With GGA-PBEsol, we obtain for rhombohedral InSc$_{4}$N$_{5}$ [R$\bar{3}$m] an a-axis lattice constant of 3.198 Å and a c-axis lattice parameter of 38.85 Å.
Calculations on the V$_{\mathrm{In}}^{0}$ defect (site 1 of 2) in orthorhombic AlGaInAs$_{3}$ [Pmm2] (24 atoms per supercell, pure elements as reference) with PET-MAD-S 1.6 (machine-learned potential) yield a formation energy E$_{f}$ of 3.81 eV.
Calculations on the Ni$_{\mathrm{Si}}$ defect in orthorhombic Pd$_{2}$GeSi [Pmc2$_{1}$] (substitution level 1/8) with MACE-MPA-0 (machine-learned potential) yield an energy of substitution of 0.95 eV.
With vdW-DF-cx, we obtain for Mg2Cd2HgTe3Se2 [C2] a CBM effective mass of 0.10 m0.
With r2SCAN meta-GGA, we obtain for the orthorhombic SnGe$_{5}$ (010) surface [Imm2] (film thickness: 18.5 Å, termination: H) (remark: doubtful: it includes the strain energy of another functional's geometry) a surface energy referenced to the bulk and molecular H$_{2}$ of 0.379 J/m2.
Calculations on the F$_{\mathrm{O}}$ defect (4-fold site) in monoclinic Cu$_{7}$NaO$_{4}$ [C2/m] (substitution level 1/8) with GGA-PBEsol yield an avg. dopant–NN distance (4 neighbors) of 2.177 Å and a per-atom volume change ΔV/V$_{0}$ of -1.602 %.
Calculations on C substituting for N in ScGaN2 [R-3m] (1 in 14) with GGA-PBEsol (remark: doubtful) yield a total spin moment per cell of 0.379 Bohr magnetons and a highest spin moment of any atom of 0.048 Bohr magnetons.
Calculations on hexagonal Co$_{2}$Rh [P$\bar{6}$m2] with DFT-LDA yield a DOS near E$_{F}$ (about ±0.4 eV) of 1.164 states/eV per atom, a spin polarization near E$_{F}$ of -26.51 % and a highest spin moment of any atom of 1.938 Bohr magnetons.
Measurements on SnO (P4/nmm) find a = 3.804, c = 4.826 Å (tetragonal PbO (B10) type) and a density of 6.446 g/cm³ (tetragonal, 273 K). Calculations on alpha-SnO [P4/nmm] with PBE+D3(BJ) yield an a-axis lattice constant of 3.838 Å, a c-axis lattice parameter of 4.760 Å, a ρ$_{calc}$ of 6.383 g/cm3, a nearest-neighbor distance averaged over all atoms of 2.241 Å and an average spacing between adjacent layers of 4.760 Å.
Calculations on the V$_{\mathrm{Si}}^{0}$ defect in hexagonal NbSiC$_{2}$ [P6$_{3}$mc] (32 atoms per supercell, pure elements as reference) with PET-OMat-S (machine-learned potential) yield a formation energy E$_{f}$ of 4.17 eV.
With SevenNet-0 (machine-learned potential), we obtain for the (11-20) surface of delafossite PdCoO2 [R-3m] (8.4 Å film) a surface energy of 0.64 J/m2.
With PET-OMat-S (machine-learned potential), we obtain for the (001) surface of GaAl2 [I4/mmm] (17.6 Å film) a surface energy of 0.84 J/m2.
With GGA-PBE, we obtain for a (001) film of Sc2AlN3 (about 13 Å thick) an a-axis lattice constant of 3.126 Å, a nearest-neighbor distance averaged over all atoms of 2.075 Å and a height difference Δz between the highest and lowest atoms of 10.70 Å.
Calculations on the orthorhombic BiSbSe$_{3}$ (100) surface [Pnma] (5.8-Å-thick slab) with HSE06@PBE yield an electron affinity (EA) of 4.20 eV.
Calculations on a neutral O interstitial in Bi2SO5 [Aem2] (32-atom cell) with HSE06@PBE yield a calculated largest eigenvalue gap in the neighborhood of the Fermi level of 2.808 eV and a calculated gap between the highest occupied and lowest unoccupied levels of 2.808 eV.
Calculations on tetragonal GaTlTe$_{2}$ [I4/mcm] with BLYP yield a bulk modulus K of 20 GPa.
As measured, In3Ni2 (P-3m1) has a = 4.387, c = 5.295 Å (δ', D5_13). With GGA-PBEsol, we obtain for trigonal In$_{3}$Ni$_{2}$ [P$\bar{3}$m1] an a-axis lattice constant of 4.351 Å, a c-axis lattice parameter of 5.287 Å, a ρ$_{calc}$ of 8.847 g/cm3, a nearest-neighbor distance averaged over all atoms of 2.618 Å and a minimum nearest-neighbour distance of 2.617 Å.
Calculations on the trigonal AlYScN$_{3}$ (11$\bar{2}$0) surface [P3m1] (7.9-Å-thick slab) with GGA-PBEsol yield a calculated band gap of 0.63 eV.
Calculations on Zn6Ga2AlBN8 [P1] with GGA-PBEsol yield a hole effective mass m$_{h}$* harmonically averaged over directions of 1.053 m0 and a formation energy referenced to the Cc phases of Zn$_{3}$GaAlN$_{4}$ and Zn$_{3}$GaBN$_{4}$ of -1.158 meV atom⁻¹.
Calculations on MgHgZn2S4 [Pm] with optB88-vdW yield a calculated band gap of 1.14 eV.
With GGA-PBEsol, we obtain for the rock-salt ScN (001) surface (4.5-Å-thick slab) an electron affinity (EA) of 3.00 eV.
With GGA-PBE, we obtain for monoclinic GeSiO$_{4}$ [P2$_{1}$/c] a calculated largest eigenvalue gap in the neighborhood of the Fermi level of 2.670 eV and a calculated gap between the highest occupied and lowest unoccupied levels of 2.670 eV.
With GGA-PBE, we obtain for the (11-20) surface of PdNi [R-3m] (8.0 Å film) a work function of 4.40 eV.
Calculations on the S$_{\mathrm{Mo}}^{0}$ defect (next to 6 Se) in trigonal MoSeS [P$\bar{3}$m1] (supercell of 36 atoms) with r2SCAN+D3(BJ) yield an average nearest-neighbor outward relaxation at the defect site of 0.117 Å and a maximum host-atom displacement of 0.214 Å.
Calculations on tetragonal NbTaNa$_{2}$O$_{6}$ [P4/m] with DFT-LDA yield a heat of formation of -3.00 eV per atom.
With r2SCAN+rVV10, we obtain for a two-dimensional structure of trigonal GaInS$_{2}$ [P$\bar{3}$m1] (3-layer) a cleaving energy of 0.26 J/m2.
Calculations on a neutral Al-on-Ga antisite in Ga2Al3 [Immm] (35-atom cell, Al-rich) with GGA-PBEsol yield a formation energy E$_{f}$ of 0.03 eV.
When Nb2Se3 (P21/m) is measured, a = 6.503, b = 3.434, c = 9.215 Å (diffraction, on the paper's own axes) and the density is 7.012 g/cm³ (Mo2S3 type, X-ray density, X-ray diffraction). Calculations on monoclinic Nb$_{2}$Se$_{3}$ [P2$_{1}$/m] with GGA-PBE yield an a-axis lattice constant of 6.640 Å, a unit cell dimension b of 3.438 Å, a c-axis lattice parameter of 9.280 Å, a ρ$_{calc}$ of 6.831 g/cm3, a nearest-neighbor distance averaged over all atoms of 2.588 Å and a ∠(a, c) of the conventional cell of 104.0 degrees.
As measured, InS (Pnnm) has a density of 5.18 g/cm³. Calculations on InS [P63/mmc] with PBE+D3(BJ) yield an a-axis lattice constant of 3.878 Å, a c-axis lattice parameter of 16.19 Å, a ρ$_{calc}$ of 4.627 g/cm3, a nearest-neighbor distance averaged over all atoms of 2.533 Å and an average spacing between adjacent layers of 8.094 Å.
Calculations on the Bi$_{\mathrm{Se}}$ defect (next to 3 Mo) in hexagonal MoTaSe$_{4}$ [P$\bar{6}$m2] (substitution level 1/16) with PBE+D3(BJ) yield an a-axis lattice constant of 3.363 Å, a c-axis lattice parameter of 12.68 Å, an avg. dopant–NN distance (3 neighbors) of 2.869 Å and a per-atom volume change ΔV/V$_{0}$ of 0.936 %.
Calculations on the hexagonal Sn$_{2}$Hf (0001) surface [P6$_{2}$22] (7.6-Å-thick slab) with GGA-PBE yield a work function of 4.12 eV.
With MACE-MPA-0 (machine-learned potential), we obtain for FeCoNi [I4mm] a C$_{44}$ of 106.4 GPa.